First-principles data

Task: estimate the DFT-r2SCAN result for RuSc$_3$C$_4$ [Immm].
Answer: V/N 11.5 Å³ per atom
In experiments on it, the volume is 11.51 Å³/atom (293 K, diffraction).

Q: What does r2SCAN+U give for elpasolite VNaK$_2$F$_6$ (remark: the magnetic order is undecided)?
A: The magnetic moment is 0.20 μB per atom.

Q: What does DFT-HSE06 give for BeCdBa$_2$Te$_4$ [I$\bar{4}$2m]?
A: The calculated bandgap energy is 1.64 eV.

Task: estimate the PBE+U result for V$_2$Nb$_2$O$_7$F$_5$ [P1].
Answer: formation energy from the elements -2.95 eV atom⁻¹

Q: What does DFT-HSE06 give for RbAgC$_2$N$_2$ [I4/mcm]?
A: The calculated bandgap energy is 2.93 eV.

Q: What does DFT-r2SCAN give for ThLiF$_5$ [P2$_1$2$_1$2$_1$]?
A: The V/N is 12.3 Å³ per atom.

Q: What does DFT-r2SCAN give for Sn$_2$InRb [P2$_1$2$_1$2$_1$]?
A: The magnetic moment is 0.00 μB per atom.

Task: estimate the DFT-PBE result for BaNi$_2$V$_2$O$_8$ (barium nickel vanadate) [R$\bar{3}$].
Answer: crystallographic density D$_x$ 4.74 g/cm3, energy above the convex hull of competing phases 36 meV per atom and cohesive energy per atom 5.68 eV atom⁻¹

Q: What does PBE+D3 give for Ag$_2$CO$_3$ (silver carbonate) [C2/c]?
A: The magnetic moment is 0.00 μB per atom.

Q: What does r2SCAN+rVV10 give for U$_2$SbN$_2$ [I4/mmm]?
A: The V/N is 18.5 Å³ per atom.
Experiment gives it a volume of 18.70 Å³/atom (diffraction).

Q: What does the RPA on formation and cohesion (on PBEsol's orbitals) give for Bi$_2$Ca [Cmcm]?
A: The RPA energy of formation ΔE$_f$ is -0.57 eV atom⁻¹ and the atomisation energy per atom within the random phase approximation (RPA) is 2.75 eV atom⁻¹.

Task: estimate the DFT-r2SCAN result for Y$_3$LuH$_6$ [F$\bar{4}$3m].
Answer: V/N 13.7 Å³ per atom

Task: estimate the DFT-HSE06 result for Ag$_3$F$_8$ [C2/m].
Answer: calculated bandgap energy 1.04 eV

Q: What does DFT-r2SCAN give for RuPaSb [F$\bar{4}$3m]?
A: The formation energy from the elements is -0.65 eV atom⁻¹.

Task: estimate the r2SCAN+rVV10 result for Hg2BrCl [I4mm].
Answer: magnetic moment 0.00 μB per atom

Task: estimate the DFT-HSE06 result for CdCu$_3$CsF$_{12}$ [R$\bar{3}$m].
Answer: crystallographic density D$_x$ 3.91 g/cm3

Q: What does r2SCAN+rVV10 give for Tl$_2$WO$_4$ (thallium tungstate) [C2]?
A: The crystallographic density D$_x$ is 8.29 g/cm3 and the cohesive energy per atom is 5.26 eV atom⁻¹.
In experiments on Tl2WO4 (hexagonal), the density is 7.854 g/cm³.

Q: What does DFT-PBE give for InMnPd$_2$ [I4/mmm]?
A: The crystallographic density D$_x$ is 9.63 g/cm3, the energy above the convex hull of competing phases is 31 meV per atom, the cohesive energy per atom is 3.78 eV atom⁻¹ and the DOS at E$_F$ is 0.45 per eV per atom.

Task: estimate the DFT-HSE06 result for Ti2RhIrBi2 [P-4m2].
Answer: calculated bandgap energy 1.41 eV

Task: estimate the DFT-PBEsol result for BiY$_2$Sm$_2$Sb [I4mm].
Answer: ΔE(f → empty bands) in the Hubbard-I limit 5.7 eV

Task: estimate the r2SCAN+D4 result for NbHfI$_6$ [P$\bar{6}$2m].
Answer: largest atomic magnetic moment 1.50 Bohr magnetons, magnetization 0.08 T, absolute value of the spin polarization at E$_F$ 100 % and energy advantage of parallel spin alignment over the best alternative arrangement 26 meV per magnetic atom

Q: What does r2SCAN+rVV10 give for rock-salt tungsten carbide?
A: The formation energy from the elements is 0.29 eV atom⁻¹.
Experimentally, WC (simple hexagonal metal sublattice, P-6m2) has a formation enthalpy of -41 kJ/mol (298 K).

Q: What does r2SCAN+U give for Mn$_2$OF$_5$ [P1]?
A: The V/N is 11.5 Å³ per atom.

Q: What does DFT-r2SCAN give for LiVO2F2 [P21/m]?
A: The crystallographic density D$_x$ is 3.24 g/cm3, the energy above the convex hull of competing phases is 9 meV per atom and the cohesive energy per atom is 5.11 eV atom⁻¹.

Q: What does r2SCAN+rVV10 give for InBa$_2$KS$_4$ [Cmc2$_1$]?
A: The magnetic moment is 0.00 μB per atom.

Q: What does DFT-r2SCAN give for AgTlO$_2$ [R$\bar{3}$m]?
A: The magnetic moment is 0.00 μB per atom.

Task: estimate the DFT-r2SCAN result for Li$_2$CsP [R$\bar{3}$m].
Answer: magnetic moment 0.00 μB per atom

Task: estimate the DFT-r2SCAN result for L10 Ni2FeGa [I4/mmm].
Answer: magnetic moment 1.04 μB per atom
In the lab, Ni2FeGa (orthorhombic martensite) shows a saturation moment per atom of 0.792 μB (5 K).

Task: estimate the DFT-r2SCAN result for Mn$_2$NaO$_4$ [C2/c].
Answer: magnetic moment 0.00 μB per atom

Q: What does DFT-PBE give for PbAl$_2$O$_4$ (lead aluminate) [Cm]?
A: The V/N is 15.6 Å³ per atom.
In experiments on PbAl2O4 (P1), the volume is 14.14 Å³/atom (diffraction).

Task: estimate the DFT-r2SCAN result for MnNaSb [P4/nmm].
Answer: crystallographic density D$_x$ 4.47 g/cm3, energy above the convex hull of competing phases -152 meV per atom and cohesive energy per atom 2.80 eV atom⁻¹
Experiment gives MnNaSb (P4/nmm) a density of 4.39 g/cm³ (Cu2Sb type, measured density).

Q: What does G₀W₀@r2SCAN give for NaAsS$_2$ [P2$_1$/c] (start: r²SCAN)?
A: The minimum direct G0W0 band gap (r2SCAN starting point) is 2.52 eV and the energy difference between the lowest direct and fundamental quasiparticle gaps (G₀W₀, r²SCAN starting point) is 0.00 eV.
Measurements on NaAsS2 (P21/c) find a band gap of 2.23 eV.